DFT results

| Compound | Symmetry | Case | Functional | Result | experiment |
|---|---|---|---|---|---|
| tetragonal YO2 | P42/mnm, #136 | - | r2SCAN | reflectance (589 nm) 61.45 %; RI at 589 nm 0.341; imaginary refractive index (589 nm) 1.318; RI at 193 nm 2.020; imaginary refractive index (193 nm) 0.035 | - |
| Pt2P | P4/mmm | - | MACE-MPA-0 (machine-learned potential) | cell volume per atom 16.0 A^3/atom | - |
| C16H4F10N4 | P-1 | at 1 GPa | r²SCAN+D3(BJ) | cell volume per atom 10.0 A^3/atom | C16H4F10N4 (P-1) at ambient pressure: volume 10.82 Å³/atom (100 K, diffraction) |
| hexagonal lithium peroxide | P63/mmc, #194 | - | MACE-MPA-0 (machine-learned potential) | cell volume per atom 8.7 A^3/atom | volume 8.37 Å³/atom (diffraction) |